DFT results

Experiment gives unstrained CdCO3 (R-3c) a volume of 11.39 Å³/atom (diffraction). At the PET-OMat-S (machine-learned potential) level, calcite-type CdCO₃ (-1.2% (101̄0) biaxial strain) shows an atomic volume of 11.9 A^3/atom. According to MACE-MPA-0 (machine-learned potential), Ti₃NbB₄ [Pm, no. 6] (-2.4% (010) biaxial strain) has an atomic volume of 10.4 A^3/atom. According to PET-OMat-S (machine-learned potential), Fe₃Ni₄Hg [Pmmm, no. 47] has an atomic volume of 12.4 A^3/atom. According to LDA, MgCu₃O₄ [P4mm, no. 99] has an atomic volume of 10.7 A^3/atom. According to MS2, SnGe₂SiO₈ [C2/m, no. 12] has an atomic volume of 9.7 A^3/atom. At the PET-OMat-S (machine-learned potential) level, ScAlN₂ [P3̄m1, no. 164] shows an atomic volume of 10.0 A^3/atom. At the PBE level, Sn₃STe₂ [P3̄m1, no. 164] (uniaxially strained by -1% along [0001]) shows an atomic volume of 29.9 A^3/atom. According to MACE-MPA-0 (machine-learned potential), In₂PAs [P4̄m2, no. 115] has an atomic volume of 28.1 A^3/atom. According to PET-MAD-S 1.6 (machine-learned potential), ScTaInC [P3̄m1, no. 164] (P3m1 configuration, 0% heteroatomic pairs) has an atomic volume of 16.8 A^3/atom. In the lab, HfGeO4 (I41/a) shows a volume of 10.34 Å³/atom (diffraction). According to PBE, HfGeO₄ [I4₁md, no. 109] has an atomic volume of 11.4 A^3/atom. According to MACE-MPA-0 (machine-learned potential), Mg₂SnSiO₆ [R3, no. 146] has an atomic volume of 10.4 A^3/atom. At the PBEsol level, Fe₃Co₃Zn₂C₂ [P4mm, no. 99] shows an atomic volume of 10.2 A^3/atom. According to MACE-MPA-0 (machine-learned potential), YCuOS [Pmm2, no. 25] (10 GPa) has an atomic volume of 15.6 A^3/atom. At the PET-OMat-S (machine-learned potential) level, WNb₃ [P2/m, no. 10] shows an atomic volume of 17.6 A^3/atom. According to GFN1-xTB (tight binding), In₆As₃SbP₂ [P31m, no. 157] (uniaxially strained by -2% along [0001]) has an atomic volume of 28.1 A^3/atom. At the SevenNet-l3i5 (machine-learned potential) level, PbTiO₂Te [P4mm, no. 99] shows an atomic volume of 20.1 A^3/atom. At the RPBE+D3 level, GaBNP [P6̄m2, no. 187] shows an atomic volume of 15.5 A^3/atom. At the PET-MAD-S 1.6 (machine-learned potential) level, SnGeSi₂O₈ [P1, no. 1] (+1% (001) biaxial strain) shows an atomic volume of 15.5 A^3/atom. At the EAM (force field) level, NiPd [P-3m1] (-1.5% uniaxial strain along [11-20]) shows an atomic volume of 13.1 A^3/atom. According to PBE+D3, Cd₇HgSe₆Te₂ [Amm2, no. 38] has an atomic volume of 30.5 A^3/atom. At the r2SCAN level, Sn₂S₃Se [Imm2, no. 44] (uniaxially strained by -1.2% along [100]) shows an atomic volume of 24.4 A^3/atom. Experimentally, Ta2O5 (Pmmm) at ambient pressure has a volume of 12.73 Å³/atom (diffraction). According to r2SCAN, B-Ta2O5 [C2/c] (at 6 GPa) has an atomic volume of 11.5 A^3/atom. At the SevenNet-0 (machine-learned potential) level, PbSi₃Ge₄ [Amm2, no. 38] shows an atomic volume of 24.6 A^3/atom. At the PBEsol level, EuIn₂Al₂ [Imm2, no. 44] shows an atomic volume of 23.7 A^3/atom. When LiBSiO4 (I-4) is measured, the volume is 9.29 Å³/atom (diffraction). At the SevenNet-l3i5 (machine-learned potential) level, LiBSiO₄ [I4̄, no. 82] shows an atomic volume of 9.8 A^3/atom. According to PBE+D3(BJ), LiYPCl [R3m, no. 160] has an atomic volume of 21.2 A^3/atom. According to LDA, GaHF [F4̄3m, no. 216] (12 GPa) has an atomic volume of 9.8 A^3/atom. At the r2SCAN level, cubic perovskite LiBaH₃ shows an atomic volume of 13.0 A^3/atom. Experiment gives Cd (P63/mmc) at ambient pressure a volume of 21.59 Å³/atom (diffraction). According to PET-OMAD-S (machine-learned potential), hcp Cd [P63/mmc] (at 3 GPa) has an atomic volume of 19.9 A^3/atom. Experimentally, Ba2SnO4 (I4/mmm) has a volume of 16.17 Å³/atom (diffraction). According to PBEsol, Ruddlesden-Popper Ba₂SnO₄ has an atomic volume of 16.4 A^3/atom. Experiment gives PbCl2 (Pnma) a volume of 25.91 Å³/atom (diffraction). According to PBEsol, PbCl₂ [Fm3̄m, no. 225] has an atomic volume of 27.6 A^3/atom. According to PBE, W₂MoGeSi₅ [Cm, no. 8] has an atomic volume of 13.9 A^3/atom.